DFT results

## CaBeSi2As4 (I-4)
TASK results
theoretical energy gap: 1.7 eV

## Cd4BeSe3Te2 (Imm2, No. 44)
HSE06 results
theoretical energy gap: 1.4 eV

## PtK2S2 (Cmc21, No. 36), pressurized to 3 GPa
HSE06 results
theoretical energy gap: 2.5 eV

## ZnAu2Sc2Al3 (P-4m2, No. 115)
HSE06 results
theoretical energy gap: 0.0 eV

## Li4Pt2Ba (I4/mmm, No. 139), at the lattice parameters of BaPt2Au4
HSE03 results
theoretical energy gap: 0.0 eV

## GaCu2BSe4 (I-4, No. 82)
HSE06 results
theoretical energy gap: 2.1 eV

## B2PAs (Pmc21, No. 26)
MN12-SX results
theoretical energy gap: 1.4 eV

## Co2N (Pnnm, No. 58), [010], [100] shear strain component = +3.6%
HSE06 results
theoretical energy gap: 0.0 eV

## CdHf5 (P4/mmm, No. 123), +2% uniaxial strain parallel to [100]
PBEsol results
theoretical energy gap: 0.0 eV

## Cs5AgI4 (I4/mmm)
GW (G₀W₀@r²SCAN) results
theoretical energy gap: 3.8 eV

## Ca2MgN6C6O6 (R-3)
HSE06 results
theoretical energy gap: 5.8 eV

## 4H-SnS2 (P63mc, No. 186), ε_biax = +1% in the (0001) plane
DD-r²SCANH results
theoretical energy gap: 2.2 eV
expt.: unstrained SnS2 (4-layer polytype, P63mc): band gap 2.22 eV (optical absorption)